Computed values

According to r2SCAN, Cu4PdNi2Co3 (space group P4/mmm, No. 123) (remark: the magnetic order is undecided) has a net magnetization of 0.00 μ_B/atom.
At the r²SCAN+rVV10 level, CuCoIn2Se5 (space group Pc) shows a net magnetization of 0.00 μ_B/atom.
At the r2SCAN level, GaSc2B2 (space group P-6m2, No. 187) shows a net magnetization of 0.00 μ_B/atom.
According to vdW-DF3-opt2, CuSbTeS (space group Pnma, No. 62) has a net magnetization of 0.00 μ_B/atom.
At the r2SCAN level, Cu3Ba3Ge20 (space group Pm-3n, No. 223) shows a net magnetization of 0.00 μ_B/atom.
According to OFR2, NiMn3 (space group Pm-3m, No. 221) has a net magnetization of 0.27 μ_B/atom.
According to r2SCAN, Cu2W5V3 (space group P-3, No. 147) (remark: the magnetic order is undecided) has a net magnetization of 0.04 μ_B/atom.
According to r²SCAN+rVV10, AlBiO4 (space group I41md, No. 109) has a net magnetization of 0.00 μ_B/atom.
At the r²SCAN+rVV10 level, Mg2BO4H (space group P21, No. 4) shows a net magnetization of 0.00 μ_B/atom.
According to r²SCAN+rVV10, AuCuGeSe3 (space group P-4, No. 81) has a net magnetization of 0.00 μ_B/atom.
According to r2SCAN, GaNi2Ta3 (space group C2/m, No. 12) (remark: the magnetic order is undecided) has a net magnetization of 0.06 μ_B/atom.
At the r2SCAN level, TbInZrS5 (space group P21/c) (remark: 4f moments left out) shows a net magnetization of 0.00 μ_B/atom.
At the r2SCAN level, Cu3SrO3 (space group Cmmm, No. 65) shows a net magnetization of 0.00 μ_B/atom.
According to r2SCAN, ferroelectric potassium dihydrogen phosphate has a net magnetization of 0.00 μ_B/atom.
According to r²SCAN+rVV10, VNbAl2Te6 (space group P-1, No. 2) has a net magnetization of 0.03 μ_B/atom.
According to r2SCAN, Ga2YLaO6 (space group P31m, No. 157) has a net magnetization of 0.00 μ_B/atom.
At the r2SCAN level, La2Be2GeSi (space group Imm2) (remark: the magnetic order is undecided) shows a net magnetization of 0.23 μ_B/atom.
According to r²SCAN+rVV10, HfMg2As (space group Pbcm, No. 57) has a net magnetization of 0.00 μ_B/atom.
According to r2SCAN, Mn2CrNb3Si3 (space group Amm2, No. 38) has a net magnetization of 0.00 μ_B/atom.
At the r2SCAN level, Sr4CuO5 (space group Immm) shows a net magnetization of 0.00 μ_B/atom.
At the r2SCAN level, iron palladium (FePd) (space group P21/m, No. 11) shows a net magnetization of 1.73 μ_B/atom. In the lab, Fe0.5Pd0.5 (alloy, Fm-3m) shows a saturation moment per atom of 1.604 μB.
At the r²SCAN+rVV10 level, RhV (space group Pm-3m, No. 221) shows a net magnetization of 0.98 μ_B/atom.
At the r2SCAN level, NbLuO3 (space group Pbca, No. 61) shows a net magnetization of 0.00 μ_B/atom.
At the r²SCAN+U level, CeMnInCl6 (space group P42nm) shows a net magnetization of 0.67 μ_B/atom.
At the r²SCAN+U level, Ti2Ge2O5 (space group P-4m2, No. 115) shows a net magnetization of 0.00 μ_B/atom.
According to r2SCAN, ZnCo (space group P21/m, No. 11) has a net magnetization of 0.00 μ_B/atom.
According to r2SCAN, Ga2La3P (space group Cmmm, No. 65) has a net magnetization of 0.00 μ_B/atom.
At the r2SCAN level, Ta3O4N (space group P3c1, No. 158) shows a net magnetization of 0.00 μ_B/atom.
At the r2SCAN level, TiNbCrMnNi (space group P4mm) shows a net magnetization of 0.07 μ_B/atom.
At the r2SCAN level, Cu4MgCa (space group F-43m, No. 216) shows a net magnetization of 0.00 μ_B/atom.
According to HSE06+D3, Ti3Sc2Sb2S12 (space group C2/m, No. 12) has a net magnetization of 0.00 μ_B/atom.
According to r²SCAN+rVV10, thorium monotelluride (ThTe) (space group Fm-3m, No. 225) has a net magnetization of 0.00 μ_B/atom.